Computed values

According to r2SCAN+rVV10, rhombohedral Pb2SnHfO6 [R3m, rhombohedral] (remark: doubtful: it includes the strain energy of another functional's geometry) has an energy difference ΔE with respect to the P4/mmm phase of -30.29 meV atom⁻¹.

At the r2SCAN meta-GGA level, tetragonal SrSnO3 (biaxially strained by +1.5% in the (100) plane) shows a cell volume per atom of 14 Å^3/atom. Experiment gives unstrained SrSnO3 (Pnma) a volume of 13.07 Å³/atom (diffraction).

At the DFT (PBE) level, AgTe [P63/mmc] shows an E_f of 0.0 eV atom⁻¹.

At the PET-MAD-S 1.6 (machine-learned potential) level, trigonal MgZnO2 [P3m1, trigonal] shows an energy difference ΔE with respect to the Pm phase of -1.07 meV atom⁻¹.

According to DFT-LDA, rock-salt SrTe [Fm-3m, cubic] has a cell volume per atom of 35 Å^3/atom.

According to r2SCAN meta-GGA, C40 CrSi2 [P6222, hexagonal] (+3% strain applied along the [0001] axis) has a strain energy per atom of 12.11 meV atom⁻¹ and a σ_uniaxial (tensile > 0) of 10.80 GPa.

According to rev-vdW-DF2, trigonal Pb2SnI6 [P3m1, trigonal] (biaxially strained by +3% in the (0001) plane) (remark: doubtful) has a hole effective mass (harmonic mean over directions) of 1.780 m0.

At the DFT (PBE) level, CsGeClI2 [Pmmm] shows an electron band mass of 0.79 m0.